Ga4AsBi3 (P-43m)
functional: HISS
remark: without LO-TO splitting
highest optical phonon frequency at Γ: 227 1/cm

La6As2SbBi3 (C2/m), at 1.5 GPa
functional: DFT-HSE06
V/N: 32.9 Å3/atom

NiIr2 (P-3m1), [11-20] axis strained uniaxially by +2%
functional: DFT-r2SCAN
net spin moment: 0.19 Bohr magnetons per atom

HgP2 (P6_3/mmc), at 4 GPa
functional: r2SCAN+D3(BJ)
density of states N(E) averaged over approximately E_F ± 0.2 eV: 0.130 states/eV per atom

Cs2MgCdAsP (I212121)
functional: DFT-HSE06
calculated energy band gap: 1.38 eV

Ti3S3Se2Te (R3), +3.6% strain along the [0001] axis, no transverse cell relaxation
functional: rVV10
calculated energy band gap: 0.00 eV

Zn4ScCa (Pmmm), (001) biaxial strain, ε = -1%
functional: DFT-HSE06
density of states N(E) averaged over approximately E_F ± 0.2 eV: 0.415 states/eV per atom
E_strain: 1.460 meV atom⁻¹
⟨σ_∥⟩ (tension positive): -1.281 GPa

aluminium arsenide (P4_2/mnm)
functional: GFN1-xTB (tight binding)
remark: without LO-TO splitting
highest optical phonon frequency at Γ: 354 1/cm
lab value: AlAs (zinc blende, F-43m): highest zone-centre phonon = 363 cm⁻¹ (Raman)

Mg2SrAsP (P3m1), periodic 3/3 multilayer
functional: PBEsol+D3
V/N: 23.4 Å3/atom

In4SiO8 (C2/m)
functional: SG4
V/N: 12.9 Å3/atom

GeSn9 (R3m), -1.5% biaxial strain in the (0001) plane
functional: HISS
density of states N(E) averaged over approximately E_F ± 0.2 eV: 0.025 states/eV per atom
E_strain: 5.513 meV atom⁻¹
⟨σ_∥⟩ (tension positive): -1.819 GPa

Li2RbAs (R3m)
functional: DFT-PBEsol
remark: doubtful
κ_L along the c axis at 300 K: 1.596 W/m·K